DFT results

Task: estimate the LDA+SOC result for tetragonal VFe2 (I4/mmm, No. 139) (remark: doubtful).
Answer: near-Fermi-level density of states (DOS, window half-width ≈ 0.2 eV) 0.780 states/eV per atom, highest spin moment of any atom 1.939 μB and maximum absolute local orbital moment 0.044 μB

Task: estimate the SCAN+rVV10 result for monoclinic Co3Ag2Cu (C2/m, No. 12).
Answer: near-Fermi-level density of states (DOS, window half-width ≈ 0.2 eV) 0.509 states/eV per atom, spin polarization P close to the Fermi level -49.87 % and highest spin moment of any atom 1.941 μB

Q: What does BLYP give for cubic NaCrF6 (Fm-3m, No. 225) (on the lattice of NaMoF6) (remark: doubtful: the average over energy may be far from the value at the Fermi level itself, and can even change the other way)?
A: The near-Fermi-level density of states (DOS, window half-width ≈ 0.2 eV) is 1.013 states/eV per atom.

Q: What does LDA give for cubic MoMnFeZn (F-43m, No. 216) (-4.5% biaxial strain in the (001) plane)?
A: The near-Fermi-level density of states (DOS, window half-width ≈ 0.2 eV) is 1.102 states/eV per atom, the average band velocity magnitude at EF is 1.953 10⁵ m/s, the spin polarization P close to the Fermi level is -40.42 % and the highest spin moment of any atom is 0.493 μB.

Task: estimate the LDA result for tetragonal FeGa2 (P4/mmm, No. 123) (remark: not the ground state; doubtful).
Answer: near-Fermi-level density of states (DOS, window half-width ≈ 0.2 eV) 0.634 states/eV per atom and average band velocity magnitude at EF 4.465 10⁵ m/s

Q: What does SCAN give for BaYCu2Sn2 (P-3m1) (on the lattice of BaYCu2Pb2)?
A: The near-Fermi-level density of states (DOS, window half-width ≈ 0.2 eV) is 0.422 states/eV per atom.

Task: estimate the MS2 result for Sn2InN (R3m).
Answer: near-Fermi-level density of states (DOS, window half-width ≈ 0.2 eV) 0.364 states/eV per atom and average band velocity magnitude at EF 8.477 10⁵ m/s

Task: estimate the r2SCAN result for L21 MnCo2Al.
Answer: near-Fermi-level density of states (DOS, window half-width ≈ 0.2 eV) 0.683 states/eV per atom, average band velocity magnitude at EF 2.276 10⁵ m/s, spin polarization P close to the Fermi level -9.56 % and highest spin moment of any atom 3.110 μB

Task: estimate the LDA result for L12 TiRh3 (+1.2% biaxial strain in the (110) plane) (remark: doubtful: the k-mesh, or the interpolation on it, may be too coarse).
Answer: near-Fermi-level density of states (DOS, window half-width ≈ 0.2 eV) 0.987 states/eV per atom

Task: estimate the vdW-DF-C09 result for Ni4AuIn (C2/m) (at 2.5 GPa).
Answer: near-Fermi-level density of states (DOS, window half-width ≈ 0.2 eV) 1.243 states/eV per atom

Q: What does r2SCAN give for monoclinic ordered Sn2Ge0.5Si0.5C (Pm, No. 6) (at 2 GPa)?
A: The near-Fermi-level density of states (DOS, window half-width ≈ 0.2 eV) is 0.186 states/eV per atom.

Q: What does WC give for orthorhombic Zr3NbTi2Ge4 (Amm2, No. 38) (-0.8% biaxial strain in the (100) plane)?
A: The near-Fermi-level density of states (DOS, window half-width ≈ 0.2 eV) is 0.869 states/eV per atom.

Q: What does v2-sregTM give for L21 FeCo2Ga (at 6 GPa)?
A: The near-Fermi-level density of states (DOS, window half-width ≈ 0.2 eV) is 0.233 states/eV per atom, the average band velocity magnitude at EF is 6.985 10⁵ m/s, the spin polarization P close to the Fermi level is 76.16 % and the highest spin moment of any atom is 2.744 μB.

Task: estimate the PBEsol result for PdAg3 (P63/mmc).
Answer: near-Fermi-level density of states (DOS, window half-width ≈ 0.2 eV) 0.293 states/eV per atom

Q: What does r2SCAN give for manganese aluminum boride MAB phase?
A: The near-Fermi-level density of states (DOS, window half-width ≈ 0.2 eV) is 0.317 states/eV per atom, the spin polarization P close to the Fermi level is 50.65 % and the highest spin moment of any atom is 0.511 μB.
Experiment gives it an ordered moment of 0.71 μB (for Mn, 1.6 K, neutron powder diffraction).

Q: What does LDA give for orthorhombic Mn2FeSn3 (Cmmm, No. 65)?
A: The near-Fermi-level density of states (DOS, window half-width ≈ 0.2 eV) is 0.522 states/eV per atom, the spin polarization P close to the Fermi level is -36.35 %, the G_VRH is 77.51 GPa, the polycrystalline Young's modulus (Hill) is 196.2 GPa, the highest spin moment of any atom is 2.104 μB and the MCA energy (positive for easy-axis anisotropy) is 0.029 meV atom⁻¹.